Formula; Space group; Case; Method; Remark; Result; lab value
Cu2InAl3; No. 42; (110) surface, 4.3 Å slab; DFT (PBE); doubtful; density of states within about 0.2 eV of the Fermi level 0.594 states/eV per atom; -
Pb2SeTe; No. 166; Cd on the Pb site, on 1 of 14 sublattice sites; DFT (PBE); -; "theoretical widest gap near the Fermi level 0.749 eV; theoretical gap between filled and empty levels 0.749 eV"; undoped PbSe0.5Te0.5 (alloy, Fm-3m): band gap 0.3 eV (300 K, optical gap)
Ti2HfCN2; Imm2; -; PET-MAD-S 1.6 (machine-learned potential); -; formation energy -1.70 eV per atom; -
rock-salt ZrN; Fm-3m; (001) surface, 6.8 Å film; optB88-vdW; doubtful: it includes the strain energy of another functional's geometry; surface energy 1.75 J/m²; -
Al5BP6; No. 8; neutral interstitial H, 36-atom simulation cell; r2SCAN0; -; "theoretical gap between filled and empty levels 2.306 eV; net spin moment of the cell 1 μB; largest spin moment on one atom 0.360 μB"; -
KRb3H4; No. 221; -; TPSS; -; electron effective mass 0.53 electron masses; -
BiInS3; -; Sn substituting for In in a sheet, 1 in 7; DFT (PBEsol); doubtful; ionization energy 5.23 eV; -
ferroelectric orthorhombic HfO2; -; (100) surface, 10.4 Å slab; DFT (PBEsol); -; surface energy 1.60 J/m²; -
NbO2; No. 194; two-dimensional structure, 1L; PBE+D3(BJ); -; formation energy -2.19 eV per atom; -
SnSi3Ge4; No. 215; -; DFT (PBEsol); -; "density 4.481 g/cm³; mean distance to the nearest neighbour 2.441 Å; lattice constant a 5.676 Å; mean distance from Si to its 4 nearest neighbours 2.422 Å; mean distance from Sn to its 4 nearest neighbours 2.572 Å"; -
PtPdSi2; No. 26; (010) surface, 6.1 Å slab; DFT (PBE); -; "mean distance to the nearest neighbour 2.393 Å; distance between the film's outermost nuclei 4.785 Å; shortest distance between two atoms 2.361 Å"; -
Al3PAs2; Imm2; Sn substituting for Al (next to 2 As and 2 P), 1 in 15; DFT (r2SCAN); -; "lattice constant a 3.982 Å; lattice constant b 11.95 Å; lattice constant c 5.618 Å; mean distance from the doped site to its 4 nearest neighbours 2.585 Å; change in volume per atom 1.156 %"; -
Sb8SeS11; No. 6; -; PBE+D3(BJ); -; electron effective mass 0.48 electron masses; -
Al5P4As; No. 160; (11-20) surface, 5.9 Å slab; PET-OMAD-S+D3(BJ) (machine-learned potential); -; surface energy 1.28 J/m²; -
GaSb-I; -; -; HSE06@PBE; -; theoretical band gap 1.00 eV; band gap 0.81 eV (zincblende, 4 K)
Sn4S7Se; R3m; neutral F interstitial, 24-atom cell; DFT (PBE); -; largest shift of a host atom 0.830 Å; -
LiSc2Pt; No. 225; Ti on the Sc site, on 1 of 16 sublattice sites; SevenNet-0 (machine-learned potential); -; substitution energy 0.39 eV; -
AlGaAs2; No. 8; -; DFT (PBEsol); -; volume 22.8 Å³ per atom; -
orthorhombic Cu2GeSe3; No. 44; (010) surface, 17.8 Å slab; DFT (r2SCAN); doubtful: it includes the strain energy of another functional's geometry; surface energy 0.31 J/m²; -
LaYTa2O8; C2; -; DFT (LDA); -; "lattice constant a 7.004 Å; lattice constant b 11.00 Å; lattice constant c 5.055 Å"; -
ScSi2TaO8; No. 119; -; DFT (PBE); -; formation energy -2.95 eV per atom; -
L12 Pt3Ni; No. 221; (111) surface, 6.7 Å slab; MEAM (force field); not the ground state; surface energy 1.68 J/m²; -
SnSSe; -; two-dimensional structure; RPBE; doubtful; electron affinity 5.14 eV; -
AlB2-type MoB2; -; O on the B site, on 1 of 16 sublattice sites; DFT (PBEsol); -; substitution energy 1.26 eV; -
Al2NP; No. 115; (100) surface, 16.0 Å slab; DFT (PBE); -; surface energy 0.80 J/m²; -
brucite (MgH2O2); -; two-dimensional structure, N = 2 layers; PBE+D3(BJ); -; electron affinity 1.07 eV; -
willemite-II Si3N4; -; neutral missing N atom, 28-atom simulation cell, Si-rich chemical potentials; DFT (r2SCAN); doubtful: it includes the strain energy of another functional's geometry; formation energy 3.87 eV; -
CoNiZrTiO6; No. 146; -; DFT (PBEsol); -; magnetic moment 0.50 μB per atom; -
TiAl2; No. 141; -; DFT (LDA); -; "lattice constant a 3.894 Å; lattice constant c 23.90 Å; density 3.733 g/cm³; mean distance to the nearest neighbour 2.687 Å; shortest distance between two atoms 2.678 Å"; a = 3.976, c = 24.36 Å (HfGa2 type), density 3.512 g/cm³ (X-ray density)
MnP-type FeP; No. 62; (100) surface, 7.6 Å slab; DFT (r2SCAN); not the ground state; "density of states within about 0.2 eV of the Fermi level 0.711 states/eV per atom; spin polarisation near the Fermi level -38.92 %; largest spin moment on one atom 1.798 μB"; -
Pt2Ni; -; thin film exposing the (0001) face, thickness ≈ 13 Å, indexed as {111} in the underlying cubic cell, Rh substituted for the outermost Pt; DFT (LDA); -; theoretical band gap 0.00 eV; -
MgSnO2; No. 11; -; HSE06+D3(BJ); -; theoretical band gap 2.55 eV; -